First-principles data

α-cristobalite SiO2 (space group P41212) by BKS (force field) -> volume 13 Å3/atom [experiment: volume = 14.35 Å³/atom (diffraction)]
Cd3PbS4 (space group Pm-3m) by MACE-MPA-0 (machine-learned potential) -> Debye temperature Θ_D from the average sound velocity 254.3 K
Cd4ZnS5 (space group I-4m2, #119) by r²SCAN -> calculated bandgap 1.7 eV
Nb5Cu (space group P4/mmm, #123) by PET-OMat-S (machine-learned potential) -> compression modulus 169 GPa
Au3Sn6BiSb2 (space group C2/m, #12), +1.5% strain applied along the [001] axis by PET-OMat-S (machine-learned potential) -> strain energy E_s 1.049 meV per atom, applied uniaxial stress (σ > 0 for tension) 0.825 GPa
Ba2PbV6O18 (space group C222, #21) by MS2 (remark: doubtful: it includes the strain energy of another functional's geometry) -> ΔE_mix vs. C222 BaV2O6 and C222 PbV2O6 4.336 meV per atom
alpha-O (space group C2/m, #12), under an applied pressure of 1.5 GPa by HSE06+D3(BJ) -> net magnetization 1.0 μB per atom
CoPt3 (space group I4/mmm, #139) by GGA-PBEsol -> volume 14 Å3/atom [experiment: CoPt3 (Pm-3m): volume = 14.06 Å³/atom (diffraction)]
Sc4AlN5 (space group I4/m, #87) by HSE -> calculated bandgap 1.3 eV
Si4C3Ge (space group I-42m), +0.5% uniaxial strain along [110] by vdW-DF3-opt2 -> strain energy E_s 0.285 meV per atom, applied uniaxial stress (σ > 0 for tension) 1.560 GPa
CsLiHfBr4Cl2 (space group C2) by SG4 -> calculated min. direct gap 3.551 eV
Cu3InC (space group Pm-3m) by r²SCAN -> formation energy from the elements 0.4 eV atom⁻¹
CaTl2I4 (space group C2/m, #12), under an applied pressure of 1 GPa by LDA (VWN) -> calculated bandgap 2.5 eV
Au3TaSe2Te2 (space group Cmm2) by HSE -> calculated bandgap 1.5 eV
Ta2O5 (space group Pmmn, #59), under biaxial strain of +0.8% in the (100) plane by PET-OMAD-S (machine-learned potential) -> volume 14 Å3/atom [experiment: unstrained Ta2O5 (Pmmm): volume = 12.73 Å³/atom (diffraction)]
rock-salt CdS (space group Fm-3m), +3% uniaxial strain along [001] by mBEEF -> calculated bandgap 0.7 eV [experiment: unstrained CdS (P63mc): band gap = 2.4 eV (bulk)]
Mg2Zn4Se3S2Te (space group P1, #1) by SOGGA (remark: doubtful: it includes the strain energy of another functional's geometry) -> formation energy from the elements -0.8 eV atom⁻¹
NbZr2C (space group Cmcm, #63) by PET-OMat-S (machine-learned potential) (remark: without LO-TO splitting) -> highest phonon wavenumber at q = 0 (without LO–TO splitting) 473 1/cm
TiTaCN (space group P31m, #157), cell parameters taken from VTaCN by SOGGA -> density of states within about 0.4 eV of the Fermi energy 0.425 states/eV per atom
Z-phase TaCrN (space group P4/nmm, #129) by HSE -> frequency of the lowest Γ-point optical mode (negative values denote imaginary frequencies) 114.1 1/cm
PdCu4Sb (space group F-43m, #216) by OFR2 -> volume 14 Å3/atom
InGa2AlP4 (space group P-4m2, #115), under biaxial strain of +1% in the (001) plane by optB86b-vdW -> volume 22 Å3/atom
InGa2B2Sb5 (space group R3m), at 1.5 GPa by GGA-PBEsol -> frequency of the lowest Γ-point optical mode (negative values denote imaginary frequencies) 23.94 1/cm
HfOsIrAl (space group F-43m) by GGA-PBEsol -> frequency of the lowest Γ-point optical mode (negative values denote imaginary frequencies) 175.1 1/cm, average lattice thermal conductivity at room temperature 23.60 W/m-K, directionally averaged lattice thermal conductivity at room temperature without isotope scattering 24.07 W/m-K